First-principles data

We ran DFT (r2SCAN) on NbPb2 (P6222) and found that its C33 is 227.1 GPa, its C44 is 43.94 GPa, its ν (Hill average) is 0.274, its longitudinal wave velocity of the polycrystalline aggregate is 3.641 km/s, its aggregate shear-wave velocity V_S is 2.030 km/s and its elastic Debye temperature θ_D is 236.1 K.
When Ca2NH (P-3m1) (fixed Ca2NF cell) is calculated with DFT (PBE), the C33 is 108.3 GPa and the C44 is 8.93 GPa.
We ran PBEsol+D3(BJ) on InGaS2 (R3m) (on the lattice of InGaSe2) and found that its C33 is 9.22 GPa and its C44 is 8.42 GPa.
We ran DFT (PBEsol) on ThAu2Al2 (P4/nmm) and found that its C33 is 170.1 GPa, its C44 is 65.56 GPa, its ν (Hill average) is 0.323, its longitudinal wave velocity of the polycrystalline aggregate is 4.134 km/s, its aggregate shear-wave velocity V_S is 2.115 km/s and its elastic Debye temperature θ_D is 260.9 K.
When wurtzite CdS (P63mc) is calculated with AM05, the C33 is 93.98 GPa, the C44 is 16.04 GPa, the ν (Hill average) is 0.358, the longitudinal wave velocity of the polycrystalline aggregate is 4.174 km/s, the aggregate shear-wave velocity V_S is 1.964 km/s and the elastic Debye temperature θ_D is 224.9 K. When CdS (P63mc) is measured, the C33 is 93.8 GPa, the C44 is 14.8 GPa (wurtzite), the Poisson's ratio is 0.38 (hexagonal, polycrystal, 293 K), the longitudinal speed of sound is 4.5 km/s (300 K), the transverse speed of sound is 1800 m/s (hexagonal, point group 6mm, single crystal, shear mode) and the Debye temperature is 219.32 K (wurtzite, from elastic constants).
When body-centered tetragonal C is calculated with DFT (r2SCAN), the C33 is 1258 GPa, the C44 is 474.8 GPa, the ν (Hill average) is 0.109, the H_V (empirical estimate) is 67.18 GPa, the longitudinal wave velocity of the polycrystalline aggregate is 17.38 km/s and the aggregate shear-wave velocity V_S is 11.51 km/s. Measurements on C (cubic, Fd-3m) find a longitudinal speed of sound of 18.2 km/s. Measurements on C (diamond, Fd-3m) find a Poisson's ratio of 0.07 (CVD), a microindentation hardness of 100 GPa and a transverse speed of sound of 12300 m/s.
When Sc2O2Se (I4/mmm) is calculated with DFT (LDA), the C33 is 195.2 GPa, the C44 is 11.83 GPa and the harmonic mean of the directional hole effective masses is 0.463 m₀.
When TiNb3C2N2 (P-6m2) is calculated with DFT (r2SCAN), the C33 is 631.0 GPa and the C44 is 62.18 GPa.
We ran DFT (PBEsol) on Ba2TiO4 (I4/mmm) and found that its C33 is 185.5 GPa and its C44 is 43.67 GPa.
When ZnCd2S2Se (P3m1) is calculated with DFT (PBEsol), the C33 is 106.6 GPa, the C44 is 17.53 GPa, the ν (Hill average) is 0.353, the longitudinal wave velocity of the polycrystalline aggregate is 4.242 km/s, the aggregate shear-wave velocity V_S is 2.021 km/s and the elastic Debye temperature θ_D is 235.2 K.
When Mg2TeSe (P-6m2) is calculated with DFT (PBEsol), the C33 is 115.9 GPa, the C44 is 21.48 GPa, the ν (Hill average) is 0.295, the longitudinal wave velocity of the polycrystalline aggregate is 4.455 km/s, the aggregate shear-wave velocity V_S is 2.400 km/s and the elastic Debye temperature θ_D is 280.3 K.
We ran DFT (PBEsol) on Cu2GaScO4 (P-3m1) and found that its C33 is 440.7 GPa, its C44 is 22.95 GPa and its harmonic mean of the directional hole effective masses is 1.299 m₀.